Computed values

crystal & space group & case & experiment & theory & remark & result \\
\hline
Hg1 Ir1 S4 & No. 10 & - & - & r²SCAN & - & density 7.328 g/cm³; mean distance to the nearest neighbour 2.306 Å; lattice constant a 4.503 Å; lattice constant b 3.645 Å; lattice constant c 7.240 Å; β of the conventional cell 96.45 ° \\
LaTaN2O & Fmmm & +1.5% biaxial strain in the (100) plane & unstrained LaTaN2O (alloy, Imma): band gap = 2.0 eV (optical measurement) & B3PW91 & - & computed smallest direct gap 1.994 eV \\
Ga1 Ge3 Ir4 La2 & No. 115 & in the La2Ir4GaSi3 lattice & - & TASK & - & density of states within about 0.2 eV of the Fermi level 0.520 states/eV per atom \\
Y3Pd & Cmcm & at 6 GPa & - & GGA-PBEsol & - & density of states within about 0.2 eV of the Fermi level 1.086 states/eV per atom \\
Co1 Ga1 Ge1 & No. 129 & +2.4% equibiaxial strain in (001), other strain components zero & - & DFT-LDA & doubtful: the smearing may have much effect on the result & magnetic moment 0.09 μB per atom \\
Cr1 Hf2 Zn1 & No. 123 & in the Ti2CrZn lattice & - & MACE-MPA-0 (machine-learned potential) & - & elastic constant C44 82.58 GPa; Poisson's ratio (Hill average) 0.391; longitudinal speed of sound in a polycrystal 4.913 km/s; transverse speed of sound in a polycrystal 2.080 km/s; elastic Debye temperature 285.8 K \\
Au2 C1 Co1 Mg1 & No. 123 & in the MgRh2CoC lattice & - & HSE & - & density of states within about 0.2 eV of the Fermi level 0.134 states/eV per atom; spin polarisation near the Fermi level -20.31 %; elastic constant C11 593.1 GPa; elastic constant C12 240.5 GPa; elastic constant C13 134.0 GPa; elastic constant C33 324.4 GPa \\
C13H10N4O5 & No. 5 & +1.5% isotropic strain within the (010) plane & - & rVV10 & - & energy relative to the unstrained cell 0.447 meV/atom; mean in-plane stress, positive in tension 0.483 GPa \\
MnFe11Pt2Pd2 & Amm2 & -2.4% biaxial strain in the (100) plane & - & GGA-PBEsol & - & longest distance from Pd to its first shell of neighbours 2.674 Å; strain normal to the (100) plane 3.106 % \\
Au3 Fe3 Mn2 Pt4 & No. 10 & - & - & r²SCAN & - & magnetic moment 1.03 μB per atom \\
La1 O4 Sr1 V1 & No. 107 & - & - & BLYP & - & computed band gap 0.00 eV \\
Au4 In3 Sn3 & No. 13 & - & - & GGA-PBEsol & - & formation energy -0.15 eV per atom \\